ordered W0.5Mo0.5O3 in R3m, no. 160, at a pressure of 4 GPa by r2SCAN meta-GGA (remark: without LO-TO splitting) -> highest zone-center phonon frequency 1087 cm-1
MgMn3Se2Te2 in P3m1, at 8 GPa by DFT (PBEsol) (remark: without LO-TO splitting) -> highest zone-center phonon frequency 334 cm-1
Sc3SiC in Pm-3m by SevenNet-l3i5 (machine-learned potential) (remark: without LO-TO splitting) -> highest zone-center phonon frequency 488 cm-1
AlZnScO4 in R3m, no. 160 by rigid-ion Morse (force field) (remark: without LO-TO splitting) -> highest zone-center phonon frequency 795 cm-1
B2 ruthenium monoaluminide in Pm-3m, no. 221, shear strain of +3% between the [001] and [110] directions by DFT (PBEsol) (remark: without LO-TO splitting) -> highest zone-center phonon frequency 345 cm-1
InB4AsSb4 in R3m, no. 160 by PET-OMat-S (machine-learned potential) (remark: without LO-TO splitting) -> highest zone-center phonon frequency 646 cm-1
wurtzite GaN in P63mc, +3% biaxial strain in the (11-20) plane by r2SCAN meta-GGA (remark: without LO-TO splitting) -> highest zone-center phonon frequency 649 cm-1; vs measured: unstrained GaN (P63mc): highest zone-centre phonon = 692 cm⁻¹ (300 K, inelastic x-ray scattering)
AgPtZr in I4mm, no. 107 by HSE06 hybrid DFT (remark: without LO-TO splitting) -> highest zone-center phonon frequency 209 cm-1
GaPt2Mg in I4/mmm, no. 139 by PET-OMat-S (machine-learned potential) (remark: without LO-TO splitting) -> highest zone-center phonon frequency 292 cm-1
Cu2BaSe2 in I4/mmm, no. 139 by r2SCAN meta-GGA (remark: without LO-TO splitting) -> highest zone-center phonon frequency 182 cm-1
shcherbinaite (vanadia), +3% uniaxial strain parallel to [010] by MACE-MPA-0 (machine-learned potential) (remark: doubtful: it relaxed to a cell whose proportions differ from the given one's by over 8%; without LO-TO splitting) -> highest zone-center phonon frequency 1013 cm-1; vs measured: unstrained V2O5 (Pmmn): highest zone-centre phonon = 992 cm⁻¹ (Raman spectroscopy)
beta-YDS, (001) plane strained biaxially by +2% by DFT (PBEsol) (remark: without LO-TO splitting) -> highest zone-center phonon frequency 1030 cm-1